Calculated properties

| crystal | symmetry | case | method | remark | result | expt. |
|---|---|---|---|---|---|---|
| NbMo2AlC2 | P63/mmc | - | PBEsol | - | lowest optical phonon at the zone centre (negative if imaginary) 57.88 cm⁻¹; resistivity from phonons at 300 K (in the basal plane) 29.04 μΩ cm; resistivity from phonons at 300 K (along c) 74.62 μΩ cm; electron-phonon coupling constant λ 0.586; electrons' mean free path at 300 K 3.501 nm | - |
| HfV2C | Cmmm | - | MACE-MPA-0 (machine-learned potential) | - | lowest optical phonon at the zone centre (negative if imaginary) 105.1 cm⁻¹ | - |
| Zr5Mo | C2/m, monoclinic | - | PET-OMat-S (machine-learned potential) | - | lowest optical phonon at the zone centre (negative if imaginary) 51.93 cm⁻¹ | - |
| GaAl2N3 | Imm2 | - | r2SCAN+D3(BJ) | - | lowest optical phonon at the zone centre (negative if imaginary) 220.6 cm⁻¹; mean electronic relative permittivity 4.609; long-wavelength refractive index (mean over directions) 2.147 | GaAl2N3 (alloy, P63mc): refractive index = 2.176 (film, in the basal plane, prism coupling at 632.8 nm) |
| MgRh5 | R32 | at 12 GPa | HSE06 | - | lowest optical phonon at the zone centre (negative if imaginary) 85.47 cm⁻¹ | - |
| Cs3RbS2 | P-4m2 | - | r2SCAN | - | lowest optical phonon at the zone centre (negative if imaginary) 37.90 cm⁻¹; mean lattice thermal conductivity at 300 K 1.116 W/(m K); lattice thermal conductivity across the c axis at 300 K 1.135 W/(m K); lattice thermal conductivity along the c axis at 300 K 1.079 W/(m K); mean lattice thermal conductivity at 300 K with a single isotope of each element 1.117 W/(m K) | - |
| Sc2InGaN4 | R3m, rhombohedral | - | PBEsol | - | lowest optical phonon at the zone centre (negative if imaginary) 104.8 cm⁻¹; mean electronic relative permittivity 9.902; long-wavelength refractive index (mean over directions) 3.147 | - |
| CrB-type YSi | Cmcm | - | PBEsol | - | lowest optical phonon at the zone centre (negative if imaginary) 151.1 cm⁻¹ | - |
| VRuIr2O8 | Immm, orthorhombic | - | r2SCAN | - | lowest optical phonon at the zone centre (negative if imaginary) 172.3 cm⁻¹ | - |
| CrMoPd8 | P4/m, tetragonal | - | PET-OMat-S (machine-learned potential) | not the ground state | lowest optical phonon at the zone centre (negative if imaginary) 102.2 cm⁻¹ | - |
| BiNbO4 | P2/c, monoclinic | - | HSE06 | - | lowest optical phonon at the zone centre (negative if imaginary) 46.02 cm⁻¹ | - |
| Sc3CoPd2 | P4/mmm, tetragonal | - | r2SCAN | - | lowest optical phonon at the zone centre (negative if imaginary) 88.43 cm⁻¹ | - |
| NiSnF6 | R-3, rhombohedral | - | MACE-MPA-0 (machine-learned potential) | - | lowest optical phonon at the zone centre (negative if imaginary) 119.2 cm⁻¹ | - |
| PdNiSn4 | P4/mmm, tetragonal | - | HSE06 | - | lowest optical phonon at the zone centre (negative if imaginary) 74.92 cm⁻¹ | - |
| SrHg2In2 | I4/mmm | - | PBEsol | - | lowest optical phonon at the zone centre (negative if imaginary) 33.89 cm⁻¹ | - |
| Tl2ZrF6 | P-3m1 | at 2.5 GPa | r2SCAN | - | lowest optical phonon at the zone centre (negative if imaginary) 46.92 cm⁻¹; mean electronic relative permittivity 3.046; long-wavelength refractive index (mean over directions) 1.745; birefringence (extraordinary less ordinary index) -0.041 | - |
| Y3As2Bi | P-3m1, trigonal | ε_biax = +1.6% in the (0001) plane, all other strains zero | r2SCAN | - | lowest optical phonon at the zone centre (negative if imaginary) 79.13 cm⁻¹ | - |
| MgIn2ZrN4 | I-42m, tetragonal | - | PBEsol | - | lowest optical phonon at the zone centre (negative if imaginary) 128.2 cm⁻¹; mean electronic relative permittivity 6.708; long-wavelength refractive index (mean over directions) 2.590; birefringence (extraordinary less ordinary index) 0.037 | - |
| RaMgPH | P3m1 | - | HSEsol | - | lowest optical phonon at the zone centre (negative if imaginary) 126.4 cm⁻¹ | - |
| BaCuZnSn | R3m, rhombohedral | - | HSE06 | - | lowest optical phonon at the zone centre (negative if imaginary) 58.07 cm⁻¹ | - |
| SrClBr | R-3m, rhombohedral | keeping the BaClBr lattice | PBEsol | - | lowest optical phonon at the zone centre (negative if imaginary) 48.10 cm⁻¹ | - |
| Y3In2Al | P4/mmm, tetragonal | - | HSE06 | - | lowest optical phonon at the zone centre (negative if imaginary) 68.62 cm⁻¹ | - |
| MnP-type PtGe | Pnma | +1.5% biaxial strain in the (100) plane, other dimensions held | r2SCAN | - | lowest optical phonon at the zone centre (negative if imaginary) 28.10 cm⁻¹ | - |
| Rb2AuBr | R-3m | - | SevenNet-l3i5 (machine-learned potential) | - | lowest optical phonon at the zone centre (negative if imaginary) 36.73 cm⁻¹ | - |
| AuPS2 | Pm, monoclinic | +2% (100) biaxial strain | vdW-DF2 | - | lowest optical phonon at the zone centre (negative if imaginary) 55.92 cm⁻¹ | - |
| CaS2 | Immm | - | r2SCAN | - | lowest optical phonon at the zone centre (negative if imaginary) 144.1 cm⁻¹ | - |
| Rb2MgCdF6 | Fm-3m, cubic | - | WC | - | lowest optical phonon at the zone centre (negative if imaginary) 53.98 cm⁻¹ | - |
| Sr2MgBi2 | Cmc2_1, orthorhombic | - | PBEsol | - | lowest optical phonon at the zone centre (negative if imaginary) 44.97 cm⁻¹ | - |
| Cd2Zn3Se5 | I-4m2, tetragonal | - | PBEsol | - | lowest optical phonon at the zone centre (negative if imaginary) 37.58 cm⁻¹; mean lattice thermal conductivity at 300 K 6.188 W/(m K); lattice thermal conductivity across the c axis at 300 K 6.848 W/(m K); mean lattice thermal conductivity at 300 K with a single isotope of each element 6.322 W/(m K) | - |
| Ta5Pd2 | I4/mmm, tetragonal | - | MACE-MPA-0 (machine-learned potential) | - | lowest optical phonon at the zone centre (negative if imaginary) 61.58 cm⁻¹ | - |
| AgZn2Ga | R3m | +1.12% shear strain between [1-100] and [11-20] | PBEsol | - | lowest optical phonon at the zone centre (negative if imaginary) 55.42 cm⁻¹ | - |
| WAu3 | Pmmm, orthorhombic | - | EAM (force field) | doubtful: it relaxed to a cell whose proportions differ from the given one's by over 8% | lowest optical phonon at the zone centre (negative if imaginary) 38.67 cm⁻¹ | - |